## CsRbCl2 (space group P-3m1), +3% biaxial strain in the (0001) plane
DFT-PBEsol results
remark: without LO-TO splitting
top zone-centre optical mode: 134 cm^-1

## B6N5P (space group R3), -3.6% biaxial strain in the (0001) plane
DFT-PBEsol results
remark: without LO-TO splitting
top zone-centre optical mode: 1172 cm^-1

## Ge3Si (space group R3m), +2.4% biaxial strain in the (11-20) plane
Tersoff (force field) results
remark: without LO-TO splitting
top zone-centre optical mode: 416 cm^-1

## CoCuSi2 (space group Pmc21)
MACE-MPA-0 (machine-learned potential) results
remark: without LO-TO splitting
top zone-centre optical mode: 343 cm^-1

## NbP (space group I41md)
DFT-r2SCAN results
remark: without LO-TO splitting
top zone-centre optical mode: 389 cm^-1
observed: highest zone-centre phonon = 389.2 cm⁻¹ (non-centrosymmetric body-centred tetragonal (NbAs type), single crystal, 300 K, polarized micro-Raman)

## TiSiC2 (space group P3m1)
PET-MAD-S 1.6 (machine-learned potential) results
remark: without LO-TO splitting
top zone-centre optical mode: 874 cm^-1

## Sr2TiPbO6 (space group P4/mmm)
MACE-MPA-0 (machine-learned potential) results
remark: without LO-TO splitting
top zone-centre optical mode: 721 cm^-1

## SnSb2Te4, two-dimensional structure, +1.2% biaxial strain in its plane
PET-OMAD-S (machine-learned potential) results
remark: without LO-TO splitting
top zone-centre optical mode: 158 cm^-1

## TaSe2 (tantalum(IV) selenide), two-dimensional structure
DFT-PBE results
remark: without LO-TO splitting
top zone-centre optical mode: 252 cm^-1

## MnFe2CoNi8 (space group Pmm2)
MEAM (force field) results
remark: without LO-TO splitting
top zone-centre optical mode: 305 cm^-1

## Pb4SeS3 (space group Pm-3m)
DFT-PBEsol results
remark: without LO-TO splitting
top zone-centre optical mode: 112 cm^-1

## wurtzite indium mononitride
PW91 results
remark: without LO-TO splitting
top zone-centre optical mode: 528 cm^-1
observed: InN (F-43m): highest zone-centre phonon = 457 cm⁻¹ (film, Raman scattering)

## ZrTiO4 (zirconium titanate) (space group Cmmm), +1.5% shear strain between [100] and [010]
DFT-PBEsol results
remark: without LO-TO splitting
top zone-centre optical mode: 784 cm^-1
observed: unstrained ZrTiO4 (zirconium titanate, Zr/Ti disordered, Pbcn): highest zone-centre phonon = 790 cm⁻¹ (powder, Raman spectroscopy)

## CaFCl (space group P6_3/mmc), -1% biaxial strain in the (11-20) plane
DFT-PBE results
remark: without LO-TO splitting
top zone-centre optical mode: 324 cm^-1

## Sc2InBN4 (space group P2/m)
PET-OMat-S (machine-learned potential) results
remark: without LO-TO splitting
top zone-centre optical mode: 1536 cm^-1

## RbMg2AsSe (space group I-4m2), -1% biaxial strain in the (001) plane
DFT-PBEsol results
remark: without LO-TO splitting
top zone-centre optical mode: 321 cm^-1

## KCuWN2 (space group P-4m2)
PET-OMat-S (machine-learned potential) results
remark: without LO-TO splitting
top zone-centre optical mode: 485 cm^-1

## Hf2TiWN4 (space group P2/m)
MACE-MPA-0 (machine-learned potential) results
remark: without LO-TO splitting
top zone-centre optical mode: 530 cm^-1

## NaCuClI (space group R3m), at 2 GPa
DFT-PBE results
remark: without LO-TO splitting
top zone-centre optical mode: 274 cm^-1

## Mg3SeTe2 (space group Imm2)
DFT-PBEsol results
remark: without LO-TO splitting
top zone-centre optical mode: 281 cm^-1

## LuInGa2O6 (space group P-3m1)
SevenNet-0+D3(BJ) (machine-learned potential) results
remark: without LO-TO splitting
top zone-centre optical mode: 676 cm^-1

## ThC (thorium(IV) carbide) (space group Fm-3m), on the lattice of ThN
MACE-MPA-0 (machine-learned potential) results
remark: without LO-TO splitting
top zone-centre optical mode: 176 cm^-1

## rutile germanium(IV) oxide, +2% uniaxial strain along [001], other dimensions held
rigid-ion Morse (force field) results
remark: without LO-TO splitting
top zone-centre optical mode: 952 cm^-1
observed: unstrained GeO2 (rutile, P42/mnm): highest zone-centre phonon = 870 cm⁻¹ (single crystal, B2g, Raman)

## CdHgSSe (space group R3m), at 2 GPa
DFT-PBE results
remark: without LO-TO splitting
top zone-centre optical mode: 247 cm^-1